Computed values

When orthorhombic ordered Hg0.5Mg0.5Se (space group Pmc2_1) is calculated with PET-OMat-S (machine-learned potential) (remark: without LO-TO splitting), the highest optical phonon frequency at Γ is 267 1/cm.
We ran LDA on Pb4SSe2Te (space group P4/mmm) (-1% biaxial strain in the (001) plane) (remark: without LO-TO splitting) and found that its highest optical phonon frequency at Γ is 181 1/cm.
We ran PBEsol on TaNbAl4 (space group F-43m) (remark: without LO-TO splitting) and found that its highest optical phonon frequency at Γ is 575 1/cm.
When Li2TlSbBr6 (space group R-3) is calculated with HSE06 (remark: without LO-TO splitting), the highest optical phonon frequency at Γ is 248 1/cm.
When trigonal AgSnGaF6 (space group P312) (at 20 GPa) is calculated with r2SCAN (remark: without LO-TO splitting), the highest optical phonon frequency at Γ is 588 1/cm.
We ran r2SCAN on tetragonal Hf2Ru (space group P4/mmm) (on the lattice of Ta2Ru) (remark: without LO-TO splitting) and found that its highest optical phonon frequency at Γ is 243 1/cm.
When Zr2TiCo6Sn3 (space group Immm) is calculated with PET-OMat-S (machine-learned potential) (remark: without LO-TO splitting), the highest optical phonon frequency at Γ is 228 1/cm.
When tetragonal Fe3CoPd2 (space group P4/mmm) (on the lattice of Fe3CoNi2) is calculated with MACE-MPA-0 (machine-learned potential) (remark: without LO-TO splitting), the highest optical phonon frequency at Γ is 280 1/cm.
We ran PET-MAD-S 1.6 (machine-learned potential) on monoclinic ordered CaHf0.5Zr0.5Sb0.5P1.5 (space group Pm) (remark: without LO-TO splitting) and found that its highest optical phonon frequency at Γ is 312 1/cm.
We ran r2SCAN on monoclinic PtCu2 (space group C2/m) (remark: without LO-TO splitting) and found that its highest optical phonon frequency at Γ is 233 1/cm.
We ran optB88-vdW on AuSn2 (space group R-3m) (+2.25% shear strain between [11-20] and [0001]) (remark: without LO-TO splitting) and found that its highest optical phonon frequency at Γ is 98 1/cm.
We ran PET-OMAD-S+D3(BJ) (machine-learned potential) on tetragonal ordered CuGa0.5Al0.5Te2 (space group I-4) (remark: without LO-TO splitting) and found that its highest optical phonon frequency at Γ is 315 1/cm.
We ran PBEsol on rhombohedral In2Al5P7 (space group R3m) (remark: without LO-TO splitting) and found that its highest optical phonon frequency at Γ is 470 1/cm.
We ran PBEsol on tetragonal perovskite monostrontium ruthenate (space group I4/mcm) (+2% uniaxial strain along [001]) (remark: without LO-TO splitting) and found that its highest optical phonon frequency at Γ is 670 1/cm.
We ran r²SCAN+D3(BJ)-ATM on rhombohedral CdBi2HfO6 (space group R3) (remark: without LO-TO splitting) and found that its highest optical phonon frequency at Γ is 663 1/cm.
When SbTeS2 (space group P1) (on the lattice of AsTeS2) is calculated with rVV10 (remark: without LO-TO splitting), the highest optical phonon frequency at Γ is 309 1/cm.
We ran r2SCAN on CaIrO3-type magnesium metagermanate (remark: without LO-TO splitting) and found that its highest optical phonon frequency at Γ is 755 1/cm. When MgGeO3 (R-3) is measured, the highest zone-centre phonon is 722 cm⁻¹ (powder, Raman and infrared spectroscopy).
We ran MACE-MPA-0 (machine-learned potential) on BaAsO3 (space group R3m) (remark: without LO-TO splitting) and found that its highest optical phonon frequency at Γ is 759 1/cm.
When rhombohedral KAgF2 (space group R-3m) is calculated with PBEsol (remark: without LO-TO splitting), the highest optical phonon frequency at Γ is 479 1/cm.
We ran r²SCAN+D3(BJ) on HfZrS3Te (space group P3m1) (remark: without LO-TO splitting) and found that its highest optical phonon frequency at Γ is 334 1/cm.
When C11b Ti2Pd (-4.5% biaxial strain in the (100) plane, other dimensions held) is calculated with PBEsol (remark: without LO-TO splitting), the highest optical phonon frequency at Γ is 353 1/cm.
We ran PET-MAD-S 1.6 (machine-learned potential) on orthorhombic AlGa2NAs2 (space group Imm2) (remark: without LO-TO splitting) and found that its highest optical phonon frequency at Γ is 485 1/cm.
When orthorhombic YTaN2O (space group Fmm2) is calculated with PBEsol (remark: without LO-TO splitting), the highest optical phonon frequency at Γ is 939 1/cm.
We ran PET-OMat-S (machine-learned potential) on orthorhombic Cd2Ag3 (space group Immm) (-4.5% uniaxial strain along [001]) (remark: without LO-TO splitting) and found that its highest optical phonon frequency at Γ is 142 1/cm.